Calculated properties

Within HSE06, Mg5CdO6 in P-3m1 (on the lattice of Mg5ZnO6) is found to have a theoretical minimum vertical band gap of 4.522 eV. Within GW (G0W0 from HSE06), Cu2Ga2Se3S in C2 (at 3 GPa) is found to have a theoretical minimum vertical band gap of 1.708 eV. Experiment gives CuGaS0.5Se1.5 (alloy, I-42d) at ambient pressure a band gap of 1.87 eV (experimental value quoted from Samanta). Within GGA-PBEsol, ceria (CeO2) (under biaxial strain of -1.6% in the (001) plane) is found to have a theoretical minimum vertical band gap of 2.101 eV. In experiments on unstrained CeO2 (cubic fluorite, Fm-3m), the smallest direct gap is 3.27 eV (powder, UV-vis absorption). Within DD-PBE0, spinel CdAl2O4 is found to have a theoretical minimum vertical band gap of 5.633 eV. Au2WS4 in I-42m was studied in HSE06, where its theoretical minimum vertical band gap equals 1.913 eV. Within HISS+SOC, S1 Se1 Te1 Zn3 in No. 8 is found to have a theoretical minimum vertical band gap of 2.417 eV and a hole effective mass (harmonic mean over directions) of 0.305 m₀. Within DD-r2SCANH, LaBiO4 in C2/c is found to have a theoretical minimum vertical band gap of 3.013 eV. Al1 Ga2 In1 P4 in No. 111 was studied in HSE06, where its theoretical minimum vertical band gap equals 2.246 eV. Within DD-r2SCANH, CaTe in P63/mmc is found to have a theoretical minimum vertical band gap of 3.275 eV. Cu1 In1 S3 Sn1 in No. 11 was studied in HSEsol, where its theoretical minimum vertical band gap equals 1.526 eV. P2 Pd1 in No. 15 (same cell size and shape as NiP2) was studied in HSE06, where its theoretical minimum vertical band gap equals 1.298 eV. Within HSEsol, Ga2SSe2 in Cm is found to have a theoretical minimum vertical band gap of 1.632 eV. Ca1 F6 Ti1 in No. 225 was studied in HSE06, where its theoretical minimum vertical band gap equals 7.065 eV. Within HSE12, Al2 Ga1 In2 Sb5 in No. 160 (pressure: 1 GPa) is found to have a theoretical minimum vertical band gap of 0.890 eV. Within HSE06, CaAgP in P63/mmc is found to have a theoretical minimum vertical band gap of 0.922 eV. Within HISS, Pb2BiSbSe5 in Cm (on the lattice of Sn2BiSbSe5) is found to have a theoretical minimum vertical band gap of 1.025 eV. Ba2 Se1 Sr2 Te7 Ti2 in No. 1 was studied in optB88-vdW, where its theoretical minimum vertical band gap equals 1.074 eV. Ge1 Si7 in No. 115 (uniaxial strain ε = -1.5% along [001]) was studied in GFN1-xTB (tight binding), where its theoretical minimum vertical band gap equals 0.416 eV. Within HSE06, 2H-MoTe2 in P63/mmc is found to have a theoretical minimum vertical band gap of 1.401 eV. Measurements on MoTe2 (P63/mmc) find a smallest direct gap of 1.06 eV (roughly, as the A exciton's energy, at an unstated temperature, by spectroscopic ellipsometry, on exfoliated multilayer flakes). Cl6 Cs1 I1 in No. 166 was studied in HSE06, where its theoretical minimum vertical band gap equals 2.905 eV. RbAuSeO2 in C2/c was studied in DD-RSH-CAM, where its theoretical minimum vertical band gap equals 3.711 eV. low-pressure Mg3BN3 (under biaxial strain of +0.8% in the (10-10) plane) was studied in r²SCAN, where its theoretical minimum vertical band gap equals 1.830 eV. Cs1 Li1 Mg1 S2 in No. 12 was studied in HSE06, where its theoretical minimum vertical band gap equals 4.234 eV. Within HSE06+D3(BJ), Bi4 Cl1 I3 Se4 in No. 8 is found to have a theoretical minimum vertical band gap of 1.924 eV. Within HSE06+D3(BJ), Bi1 Sb2 Sc1 Se2 Te4 in No. 6 (under biaxial strain of +0.5% in the (010) plane) is found to have a theoretical minimum vertical band gap of 1.217 eV. Cs1 O1 Rb1 in No. 216 was studied in HSE06, where its theoretical minimum vertical band gap equals 3.425 eV, its hole effective mass (harmonic mean over directions) equals 2.645 m₀, its C11 equals 65.17 GPa, its C12 equals 9.28 GPa and its C44 equals -0.50 GPa. Within HISS+SOC, Al1 As3 In4 Sb2 in No. 8 is found to have a theoretical minimum vertical band gap of 0.583 eV. Within HSEsol, Se2 Zr1 in No. 166 (under biaxial strain of +0.75% in the (0001) plane) is found to have a theoretical minimum vertical band gap of 1.813 eV. When unstrained Se2 Zr1 (P-3m1) is measured, the smallest direct gap is 1.61 eV. BaIn2O4 in Fd-3m (at 3 GPa) was studied in DSH, where its theoretical minimum vertical band gap equals 4.565 eV. In experiments on BaIn2O4 (monoclinic, P21/c) at ambient pressure, the band gap is 2.8 eV (powder, diffuse reflectance). SiN2 in Pa-3 (-2.4% biaxial strain in the (001) plane) was studied in GGA-PBEsol, where its theoretical minimum vertical band gap equals 5.613 eV. Within LC-ωPBE, Cd4 Mg2 S1 Se4 Te1 in No. 12 (under biaxial strain of -2.25% in the (001) plane) (remark: doubtful) is found to have a theoretical minimum vertical band gap of 4.853 eV. Within GLLB-SC, Ge1 Si2 in No. 141 (uniaxial strain ε = +1% along [100]) is found to have a theoretical minimum vertical band gap of 0.729 eV.